Calculated properties

crystal	space group	case	method	remark	highest-frequency Γ mode without LO–TO splitting [cm⁻¹]	measured
rhombohedral Pt3 Sn1 Sr2	R-3m	-	PBEsol	without LO-TO splitting	202	-
hexagonal Au1 Ga3 Sc3 Si2	P-62m	-	PBEsol	without LO-TO splitting	316	-
tetragonal Hf1 Ni2 Si2	I4/mmm	in the TiNi2Si2 lattice	PBEsol	without LO-TO splitting	544	-
hexagonal C2 Sb1 Te1 Ti4	P-6m2	-	PET-OMat-S (machine-learned potential)	without LO-TO splitting	555	-
tetragonal Hf3 Nb5 Ru4	I4/mmm	-	PBEsol	without LO-TO splitting	228	-
trigonal Al1 B2 N3	P3m1	-	r2SCAN	without LO-TO splitting	1176	-
Be2Cd3Se5	R3m	on the lattice of Be2Zn3Se5	PBEsol	without LO-TO splitting	625	-
orthorhombic Al2 As1 P1	Pmc21	-	r2SCAN	without LO-TO splitting	426	-
IrGaO4	I41md	-	HSE06	without LO-TO splitting	777	-
Cu2GaBTe4	I-4	-0.5% uniaxial strain along [100]	r2SCAN	without LO-TO splitting	482	-
rhombohedral Al3 As3 Ga1 Sb1	R3m	-	SevenNet-l3i5 (machine-learned potential)	without LO-TO splitting	344	-
monoclinic Ag2 Ba2 S2 Se1	C2/m	(001)-plane biaxial strain: +3%, cell clamped out of plane	r2SCAN	without LO-TO splitting	198	-
A15 Mo3Sn	Pm-3n	-	HISS	without LO-TO splitting	258	-
monoclinic Bi2 S3 Sb1 Sc6	C2/m	[010] axis strained uniaxially by +1.6%	PBEsol	without LO-TO splitting	315	-
tetragonal Sn1 Sr4 Te5	I4/mmm	[001] axis strained uniaxially by -0.75%	r2SCAN	without LO-TO splitting	146	-
cubic Ir1 Mn2 Sn1	F-43m	-	PET-OMat-S (machine-learned potential)	not the ground state; without LO-TO splitting	200	-
Cs2RbAsF6	Fm-3m	+1.6% uniaxial strain along [110]	PBEsol	without LO-TO splitting	471	-
chalcopyrite MgSiP2	I-42d	+2% uniaxial strain along [100]	PBEsol	without LO-TO splitting	481	-
rhombohedral Ge3 Si5	R3m	under uniaxial strain of +1.6% in the [0001] direction, other dimensions fixed	r2SCAN	without LO-TO splitting	489	-
LuAlWO6	P312	-	PET-OMAD-S+D3(BJ) (machine-learned potential)	without LO-TO splitting	801	-
ScTiPt4Al2	P4/mmm	on the lattice of ScTiNi4Al2	r2SCAN	without LO-TO splitting	432	-
tetragonal Al2 Cu1 K1 Se4	I-4	-	r2SCAN	without LO-TO splitting	369	-
K2BrI	R-3m	-	PET-OMAD-S (machine-learned potential)	without LO-TO splitting	126	-
spinel Mg2GeO4	-	[001] axis strained uniaxially by -1.5%	PET-OMAD-S (machine-learned potential)	without LO-TO splitting	753	unstrained Mg2GeO4 (Fd-3m): highest zone-centre phonon = 777 cm⁻¹ (powder, Raman)
tetragonal Ag2 Al1 Cu1	I4/mmm	-	r2SCAN	without LO-TO splitting	250	-
tetragonal Co1 Si1 Sr1	P4/nmm	-	HSE06	without LO-TO splitting	406	-
La2Ge2Se	R-3m	-	HSE06	without LO-TO splitting	179	-
orthorhombic In1 Pd1 Sr1 Zn2	Imm2	-	PBEsol	without LO-TO splitting	193	-
trigonal B3 N2 P1	P3m1	-	r2SCAN	without LO-TO splitting	1079	-
Y3SbS2	Immm	-	HSE06	without LO-TO splitting	272	-
tetragonal Ag1 In1 Sc2	P4/mmm	in the MgSc2In lattice	BEEF-vdW	without LO-TO splitting	204	-
hexagonal Al1 Au1	P-6m2	-	r2SCAN	without LO-TO splitting	238	-